Simulation summary

* RbPb2F5 [Immm]: r2SCAN+rVV10 volume 18.2 Å³ per atom
* Y2NpS3 [I4/mmm]: r²SCAN volume 21.5 Å³ per atom
* Sc2CoIn [P4/mmm]: r²SCAN volume 19.1 Å³ per atom
* hexagonal GeSb2Te4 [R-3m]: r2SCAN+rVV10 volume 31.0 Å³ per atom
* Sb4Te3 [R-3m]: r2SCAN+D4 volume 32.4 Å³ per atom
* Na10O3Cl4 [I4/mmm]: r²SCAN volume 18.6 Å³ per atom
* W7Cr [Im-3m]: OFR2 volume 15.2 Å³ per atom
* RbBiO2 [C2/c]: r²SCAN volume 21.4 Å³ per atom
* palladium selenite [P21/m]: vdW-DF3-opt2 volume 15.0 Å³ per atom [expt.: volume = 15.14 Å³/atom (193 K, diffraction)]
* Bi2VO5 [Ama2]: r2SCAN+U volume 14.0 Å³ per atom
* B1 sodium hydride: r²SCAN volume 13.8 Å³ per atom [expt.: volume = 14.53 Å³/atom (diffraction)]
* barium platinate [P63mc]: r²SCAN volume 15.7 Å³ per atom
* YNbGe [P4/nmm]: r²SCAN volume 21.2 Å³ per atom
* low-temperature trivanadium pentoxide: HSE06 volume 10.2 Å³ per atom [expt.: volume = 10.24 Å³/atom (diffraction)]
* LiSi2N3 [Cmc21]: r2SCAN+rVV10 volume 9.6 Å³ per atom
* RbCuO2 [Cmcm]: r²SCAN volume 19.4 Å³ per atom [expt.: volume = 19.50 Å³/atom (diffraction)]
* Rb6Au2Se [Immm]: r2SCAN+rVV10 volume 44.7 Å³ per atom
* VFeP [Pnma]: r²SCAN volume 11.3 Å³ per atom
* FeIrO4 [Cmmm]: r2SCAN+U volume 10.6 Å³ per atom
* LuInO3 [P63cm]: r2SCANh volume 13.5 Å³ per atom
* NbCoAs [Pnma]: r²SCAN volume 13.9 Å³ per atom
* ZrTiN [Pmmn]: r²SCAN volume 14.4 Å³ per atom
* Zr4Co2In4Ga [P2/m]: r²SCAN volume 19.7 Å³ per atom
* NbB3 [C2/c]: r²SCAN volume 8.7 Å³ per atom